compound; symmetry; case; experiment; theory; volume [Å³ per atom]
BaTi2HfO6; P4/mmm; -; -; PET-OMat-S (machine-learned potential); 12
Sc6InN7; R-3m; +1.5% biaxial strain in the (0001) plane; -; PBEsol; 12
hexagonal Na4SrCS; P-6m2, No. 187; -; -; PBEsol; 23
BiTaN2Cl2; Cmmm; -; -; RPBE; 20
InAlP2; P3m1; -; -; PET-OMAD-S (machine-learned potential); 23
monoclinic Al4AsPSb2; Pm, No. 6; -; -; PBE+D3; 26
zincblende BP; -; -; volume 11.77 Å³/atom (diffraction); PBE; 12
monoclinic CoPd3Ni2; C2/m, No. 12; uniaxial strain ε = -1.5% along [001]; -; LDA; 12